First-principles data

Compound & Symmetry & System & Method & Remark & Result & observed \\
\hline
Al1 Ga4 Sb5 & #44 & strained +6.75% in shear between [001] and [010] & r2SCAN & - & lowest zone-center optical phonon frequency (negative if imaginary) 49.71 1/cm & - \\
Cu1 Ga2 Sr1 Zn1 & #119 & - & PBEsol & - & lowest zone-center optical phonon frequency (negative if imaginary) 45.63 1/cm & - \\
Ge1 Si4 W5 & #123 & - & r2SCAN & - & formation energy from the elements 0.3 eV atom⁻¹ & - \\
Br2 Cl4 Rb2 Ti1 & #139 & - & PBEsol & - & Debye temperature Θ$_{D}$ from the average sound velocity 154.8 K & - \\
anhydrous magnesium sulfate & #141 & - & PBEsol & - & mean atomic volume 10 Å³ per atom & MgSO4 (Pnma): volume = 11.35 Å³/atom (293 K, diffraction) \\
Ca3Hf2ZrBi6 & C2/m & - & r2SCAN & - & formation energy from the elements -0.7 eV atom⁻¹ & - \\
Hg1 P1 Sb1 & #156 & - & PET-OMAD-S (machine-learned potential) & - & bulk modulus K 43 GPa & - \\
B2 iron monosilicide & - & pressure: 9 GPa & PET-OMAD-S (machine-learned potential) & - & Voigt–Reuss–Hill shear modulus 145.1 GPa; Young's modulus (Voigt–Reuss–Hill average) 371.9 GPa; elastic stiffness c11 445.1 GPa; elastic stiffness c12 203.8 GPa; elastic stiffness c44 164.1 GPa; Poisson's ratio from the Hill-averaged bulk and shear moduli 0.282 & FeSi (P213) at ambient pressure: shear modulus = 116.5 GPa (ultrasonic interferometry with synchrotron X-rays), Young's modulus = 310 GPa \\
Ga2ZnSnN4 & Pm & - & MACE-MPA-0+D3(BJ) (machine-learned potential) & - & bulk modulus K 154 GPa & - \\
Al1 Ga3 P2 Sb2 & #160 & in the Ga$_{3}$AlP$_{2}$As$_{2}$ lattice & rev-vdW-DF2 & - & density of states within about 0.2 eV of the Fermi energy 0.056 states/eV per atom & - \\
Al5 N4 Sb1 & #160 & - & PET-MAD-S 1.6 (machine-learned potential) & doubtful: the cell is unstable against strain in DFT & elastic stiffness c44 0.52 GPa; Poisson's ratio from the Hill-averaged bulk and shear moduli 0.374 & - \\
Au1 Cl6 Cs2 Cu1 & #139 & - & MACE-MPA-0 (machine-learned potential) & - & elastic stiffness c44 3.98 GPa; Poisson's ratio from the Hill-averaged bulk and shear moduli 0.290; v$_{L}$ (polycrystal) 2.360 km/s; speed of sound (shear waves, polycrystal) 1.282 km/s; Debye temperature Θ$_{D}$ from the average sound velocity 136.3 K & - \\
Al3 Cu3 Se8 Si1 & #81 & - & GW (G0W0 from r2SCAN) & - & computed minimum vertical band gap 2.295 eV & - \\
VSnS2Se2 & P-3m1 & - & rVV10 & - & elastic stiffness c13 18.65 GPa; elastic stiffness c33 37.99 GPa; elastic stiffness c44 11.27 GPa; highest spin magnetic moment among all atomic sites 1.210 μB; Poisson's ratio from the Hill-averaged bulk and shear moduli 0.278 & - \\
Rb2SrOsO6 & Fm-3m & - & LDA (VWN) & - & computed minimum vertical band gap 1.054 eV & - \\
Ga2AlBN4 & P-42m & +1.5% biaxial strain in the (001) plane, other dimensions held & r2SCAN & - & average nearest-neighbour interatomic distance 1.766 Å; shortest B–neighbor distance in the first coordination shell 1.664 Å; longest B–X distance (X = first-shell neighbor) 1.664 Å & - \\